Computed values

We ran HSE06 on GeC2O6 (C222) and found that its calculated band gap is 6.5 eV.
We ran PBEsol on BaSi2O5 (C2/m) and found that its calculated band gap is 3.5 eV.
We ran B3LYP on low-cristobalite GaPO4 and found that its calculated band gap is 6.8 eV. When GaPO4 (P3121) is measured, the band gap is 7.1 eV.
When Al2SeS (P-6m2) (-3.6% biaxial strain in the (0001) plane) is calculated with HSE06@PBE, the calculated band gap is 2.2 eV.
When cubic Li3Bi is calculated with GW (G₀W₀@PBE), the calculated band gap is 0.9 eV. As measured, Li3Bi (Fm-3m) has a band gap of 0.7 eV (thermal gap).
When CsAgO (I4/mmm) (on the lattice of RbAgO) is calculated with HSE06@PBE, the calculated band gap is 2.8 eV.
We ran SCAN on ZrGeSi2O8 (I-4) (+1.5% biaxial strain in the (001) plane) and found that its calculated band gap is 2.6 eV.
When ordered Hf0.5Ti0.5PtS4 (C2/m) (constrained to the HfTiSn2S8 lattice) is calculated with r2SCAN, the calculated band gap is 0.6 eV.